DFT results

Crystal & Symmetry & Case & measured & Theory & Remark & net magnetization [Bohr magnetons per atom] \\
\hline
Mg₄VN₄ & P4̄3m, cubic & - & - & optB88-vdW & - & 0.1 \\
Mn2PdZn & P4/mmm & - & - & AM05 & not the ground state & 1.9 \\
CoNi₂AgAl₄ & Pmmm, orthorhombic & - & - & SCAN & - & 0.1 \\
RbFeMo₂O₈ (rubidium iron molybdate) & P3̄m1, trigonal & - & - & PBE+U & - & 0.4 \\
MnSe (manganese monoselenide) & P6₃/mmc, hexagonal & - & - & HSE06 & not the ground state & 2.4 \\
O1-CoO2 & P-3m1 & - & - & vdW-DF-cx & - & 0.2 \\
Co3Sn2S2 & R-3m & spins ferromagnetic & Co3Sn2S2 (R-3m): saturation moment per atom 0.1243 μB (powder, magnetisation) & LDA+U & - & 0.4 \\
Li₄EuLu₃Sn₄ & P6₃mc, hexagonal & - & - & PBE+U & - & 0.6 \\
Mo₂FeB₂ (molybdenum iron boride) & P4/mbm, tetragonal & uniaxial strain ∥ [100]: -1% & - & PBE & - & 0.4 \\
D022 VPd₃ & I4/mmm, tetragonal & - & - & PBEsol & - & 0.1 \\
BaCaRu2O6 & P4/mmm & - & - & PBEsol & - & 0.3 \\
NbVMn & Imma, orthorhombic & - & - & LDA (VWN) & - & 0.0 \\